Calculated properties

SnGeS3 [P21/c]
functional: DFT-LDA
mean atomic volume: 22.6 A^3/atom
experiment: volume 24.47 Å³/atom (diffraction)

NbAu2 [P6/mmm]
functional: revTPSS
mean atomic volume: 16.9 A^3/atom
experiment: volume 16.89 Å³/atom (diffraction)

cesium nitrate [P31]
functional: revTPSS
mean atomic volume: 18.6 A^3/atom
experiment: volume 18.00 Å³/atom (diffraction)

chromium(III) fluoride [R-3c]
functional: r2SCAN+D3
remark: D3 may have made this false
mean atomic volume: 11.7 A^3/atom

InPS4 [I-4]
functional: HSE06 hybrid DFT
mean atomic volume: 25.4 A^3/atom
experiment: volume 23.87 Å³/atom (diffraction)

chrysoberyl (beryllium aluminate)
functional: BLYP
mean atomic volume: 8.5 A^3/atom
experiment: volume 8.12 Å³/atom (298 K, diffraction)

Ba2V2Te2O11 [P21/m]
functional: B3LYP
mean atomic volume: 17.3 A^3/atom
experiment: volume 16.18 Å³/atom (293 K, diffraction)

LaAl [Cmcm]
functional: r2SCAN+rVV10
mean atomic volume: 26.2 A^3/atom